Simulation summary

NbCo2Pt [P4/mmm], on the lattice of VCo2Pt | SevenNet-0 (machine-learned potential) | bulk elastic modulus 415 GPa
ZrTi5AlP2 [Amm2, orthorhombic] | PET-OMAD-S (machine-learned potential) | bulk elastic modulus 129 GPa
Ba7Y3O2 [Cmmm], on the lattice of Ba7In3O2 | DFT-PBEsol | bulk elastic modulus 30 GPa
CaPtPdGe2 [I-4m2, tetragonal] | PET-OMat-S (machine-learned potential) | bulk elastic modulus 88 GPa
Ni5AuIn9 [P31m, trigonal] | DFT-PBEsol | bulk elastic modulus 108 GPa
ScMn2 [Fd-3m, cubic] | DFT-PBEsol | bulk elastic modulus 186 GPa
La3Au2Si4 [C2/m] | DFT-r2SCAN | bulk elastic modulus 95 GPa
FeIr4 [C2/m] | PET-OMat-S (machine-learned potential) | bulk elastic modulus 229 GPa
Cs2ReF6 [P-3m1, trigonal] | DFT-PBEsol | bulk elastic modulus 24 GPa
Cu2GaBSe4 [Ama2] | PET-OMat-S (machine-learned potential) | bulk elastic modulus 69 GPa
Zn4HgS2Te3 [Cm, monoclinic] | Stillinger-Weber (force field) | bulk elastic modulus 75 GPa
Ru2IrO6 [P-3m1, trigonal] | DFT-r2SCAN | bulk elastic modulus 315 GPa
Sc8AsP3Te4 [R-3m, rhombohedral] | DFT-PBEsol | bulk elastic modulus 84 GPa
Cu3Al [Pm-3m], on the lattice of Ni3Al | DFT-PBEsol | bulk elastic modulus 232 GPa
YAuPb [P63/mmc] | SevenNet-0 (machine-learned potential) (remark: doubtful: it relaxed to a cell whose proportions differ from the given one's by over 8%) | bulk elastic modulus 71 GPa
CsCl-type AgLa [Pm-3m] | PET-MAD-S 1.6 (machine-learned potential) | bulk elastic modulus 51 GPa; vs experiment: bulk modulus = 48.9 GPa (270 K, from measured elastic constants)
Ni4Cd3Al [I4/mmm] | DFT-PBEsol (remark: doubtful) | bulk elastic modulus 144 GPa
SrBa2YTe4 [P2/m, monoclinic], on the lattice of SrCa2YTe4 | DFT-r2SCAN | bulk elastic modulus 71 GPa
PbTeWO6 [P3, trigonal] | DFT-r2SCAN | bulk elastic modulus 50 GPa
Nb6PdGa [Pm-3] | PET-OMat-S (machine-learned potential) | bulk elastic modulus 155 GPa
SiSe2 [P-3m1, trigonal], on the lattice of SiS2 | rVV10 | bulk elastic modulus 95 GPa
TiIrCu4 [F-43m, cubic] | DFT-HSE06 | bulk elastic modulus 185 GPa
Sc6ZrSnO2 [Cm, monoclinic] | DFT-r2SCAN | bulk elastic modulus 89 GPa
SrCaSe4 [P4/nbm, tetragonal] | DFT-PBEsol | bulk elastic modulus 50 GPa
Cu2AlInO4 [R-3m] | SevenNet-l3i5 (machine-learned potential) | bulk elastic modulus 146 GPa
MnCu14Sn [P4/mmm] | DFT-PBEsol | bulk elastic modulus 153 GPa
ZnNiN [P4/mmm, tetragonal] | DFT-PBEsol | bulk elastic modulus 168 GPa
FeCo2Ga [Fm-3m, cubic] | BEEF-vdW | bulk elastic modulus 183 GPa
Cr3Co [Pm-3n, cubic] | PET-OMat-S (machine-learned potential) | bulk elastic modulus 223 GPa
SrCa2Te3 [C2/c, monoclinic] | MACE-MPA-0 (machine-learned potential) | bulk elastic modulus 34 GPa
BiNbO4 [P2/c, monoclinic] | DFT-r2SCAN | bulk elastic modulus 132 GPa
Ba2GaO4 [I4/mmm, tetragonal] | SevenNet-l3i5 (machine-learned potential) | bulk elastic modulus 77 GPa